{"compound": "PdTiHf", "space_group": "P4/nmm", "method": "PBEsol", "D(E) averaged from about 0.2 eV below to about 0.2 eV above E_F [states/eV per atom]": 0.666, "isotropic shear modulus μ (Hill approximation) [GPa]": 62.75, "aggregate Young's modulus Y (VRH) [GPa]": 165.4, "C11 [GPa]": 234.9, "C12 [GPa]": 99.13, "C13 [GPa]": 127.7}
{"compound": "InScCs2Te4", "space_group": "C2", "method": "mBEEF", "formation energy [eV atom⁻¹]": -1.14}
{"compound": "TiScP2", "space_group": "I4_1/amd", "method": "PET-OMAD-S (machine-learned potential)", "cell volume per atom [Å3/atom]": 16.3}
{"compound": "Sc2Se3", "space_group": "R-3", "method": "r²SCAN+D3(BJ)", "formation energy [eV atom⁻¹]": -1.98}
{"compound": "GaMoW", "space_group": "I4mm", "system": "cell parameters taken from TaMoGa", "method": "LDA", "D(E) averaged from about 0.2 eV below to about 0.2 eV above E_F [states/eV per atom]": 0.836, "avg. Fermi velocity v_F [10⁵ m/s]": 3.498}
{"compound": "YSi", "space_group": "P2_1/m", "method": "rev-vdW-DF2", "D(E) averaged from about 0.4 eV below to about 0.4 eV above E_F [states/eV per atom]": 0.551}
{"compound": "HfZn2SiO6", "space_group": "R3", "method": "r²SCAN+D3(BJ)-ATM", "formation energy [eV atom⁻¹]": -2.60}
{"compound": "Ga2O3", "space_group": "Pbcn", "system": "+2% uniaxial strain along [001], other dimensions held", "method": "MACE-MPA-0 (machine-learned potential)", "strain energy E_s [meV per atom]": 3.690, "uniaxial stress (+ tensile, − compressive) [GPa]": 5.842}
{"compound": "ScMgAl", "space_group": "Imma", "method": "optB88-vdW", "D(E) averaged from about 0.2 eV below to about 0.2 eV above E_F [states/eV per atom]": 0.990}
{"compound": "ZnRh2Ti", "space_group": "Fm-3m", "method": "WC", "D(E) averaged from about 0.2 eV below to about 0.2 eV above E_F [states/eV per atom]": 0.163, "avg. Fermi velocity v_F [10⁵ m/s]": 4.400}
{"compound": "open-framework Si (Si24)", "space_group": "Cmcm", "system": "ε_[010] = +1.6%, uniaxial", "method": "HSE06", "longest Si bond length in the first coordination shell [angstrom]": 2.392, "strain averaged over the two transverse directions [%]": -0.321}
{"compound": "RhV", "space_group": "Cmmm", "method": "LDA", "cell volume per atom [Å3/atom]": 12.9, "measured": "RhV (P4/mmm): volume 13.58 Å³/atom (diffraction)"}
{"compound": "CaLiAs", "space_group": "P-6m2", "method": "LDA", "lowest zone-center optical phonon frequency (negative if imaginary) [cm^-1]": 107.2}
{"compound": "Pt7Zr", "space_group": "Fm-3m", "method": "HSE12+SOC", "theoretical band gap [eV]": 0.00}
{"compound": "ZnMg4S4Se", "space_group": "R3m", "method": "MACE-MPA-0 (machine-learned potential)", "lowest zone-center optical phonon frequency (negative if imaginary) [cm^-1]": 41.06}
{"compound": "SbP3S2Se4", "space_group": "Cm", "method": "r²SCAN+D3(BJ)", "remark": "doubtful: the gap is so narrow that the bands may be inverted", "CBM effective mass [m_e]": 0.19}
{"compound": "Bi3Ni4PTe4", "space_group": "P3m1", "method": "rVV10", "C33 [GPa]": 52.99, "C44 [GPa]": 12.59, "highest zone-center phonon frequency of the computed cell [cm^-1]": 272.6, "excess enthalpy over a mechanical mixture of P3m1 NiPTe and P3m1 NiBiTe [meV per atom]": 2.424, "Voigt-Reuss-Hill Poisson ratio ν_VRH": 0.337, "v_L (polycrystal) [km s⁻¹]": 2.926}
{"compound": "ZnGa2GeN4", "space_group": "I-4", "method": "PET-OMAD-S (machine-learned potential)", "formation energy [eV atom⁻¹]": -0.46}
{"compound": "Sc3O", "space_group": "P63/mcm", "method": "r2SCAN", "theoretical band gap [eV]": 0.00}
{"compound": "BiNbO4", "space_group": "C2", "method": "r2SCAN", "optical transition energy (median) [eV]": 6.465}
{"compound": "Na2O", "space_group": "Pnma", "method": "M11-L", "theoretical band gap [eV]": 2.39}
{"compound": "Ta2ZnO6", "space_group": "P4_2/mnm", "method": "TASK", "remark": "doubtful", "CBM effective mass [m_e]": 2.52}
{"compound": "Rb3I2Cl", "space_group": "Cmcm", "method": "PET-OMAD-S (machine-learned potential)", "isotropic shear modulus μ (Hill approximation) [GPa]": 5.07, "aggregate Young's modulus Y (VRH) [GPa]": 13.20, "highest zone-center phonon frequency of the computed cell [cm^-1]": 100.9, "excess enthalpy over a mechanical mixture of P63/mmc RbI and P63/mmc RbCl [meV per atom]": 17.78, "Voigt-Reuss-Hill Poisson ratio ν_VRH": 0.302, "v_L (polycrystal) [km s⁻¹]": 2.275}
{"compound": "Pt5CdP", "space_group": "P4/mmm", "method": "LDA", "D(E) averaged from about 0.2 eV below to about 0.2 eV above E_F [states/eV per atom]": 0.434}
{"compound": "Al3Ag2Y", "space_group": "P6/mmm", "method": "HSE06", "C33 [GPa]": 192.4, "C44 [GPa]": 61.21, "Voigt-Reuss-Hill Poisson ratio ν_VRH": 0.229, "v_L (polycrystal) [km s⁻¹]": 5.525, "transverse wave speed c_T in a polycrystalline solid [km s⁻¹]": 3.274, "elastic Debye temperature θ_D [K]": 406.0}
{"compound": "Hg5S4Se", "space_group": "I-4", "method": "PBEsol", "formation energy [eV atom⁻¹]": -0.20}
{"compound": "GaInBAs3", "space_group": "Imm2", "method": "PBEsol", "isotropic shear modulus μ (Hill approximation) [GPa]": 41.07, "aggregate Young's modulus Y (VRH) [GPa]": 104.7, "Voigt-Reuss-Hill Poisson ratio ν_VRH": 0.275, "Vickers hardness H_V from an empirical formula [GPa]": 6.201, "v_L (polycrystal) [km s⁻¹]": 4.885, "transverse wave speed c_T in a polycrystalline solid [km s⁻¹]": 2.723}
{"compound": "wurtzite GaAs", "space_group": "P63mc", "system": "+3% biaxial strain in the (11-20) plane, other dimensions held", "method": "TPSSh", "theoretical minimum vertical band gap [eV]": 0.546, "strain energy E_s [meV per atom]": 19.54, "direction-averaged in-plane stress σ_ip (positive for tension) [GPa]": 4.451, "measured": "unstrained GaAs (zincblende, F-43m): band gap 1.43 eV"}
{"compound": "Cs2K2Mg4SbAs3", "space_group": "I4mm", "method": "PBEsol", "remark": "doubtful", "static dielectric constant": 12.7}
{"compound": "Zr3GaSc2N6", "space_group": "C2/m", "method": "MACE-MPA-0 (machine-learned potential)", "cell volume per atom [Å3/atom]": 11.6}
{"compound": "Zn3HgSTe3", "space_group": "P3m1", "system": "+2.4% biaxial strain in (10-10), no Poisson relaxation", "method": "Stillinger-Weber (force field)", "lowest zone-center optical phonon frequency (negative if imaginary) [cm^-1]": 36.75}
{"compound": "Tl2CuAgS4", "space_group": "I-42m", "system": "under biaxial strain of +1.2% in the (001) plane", "method": "HSE06", "theoretical band gap [eV]": 0.16}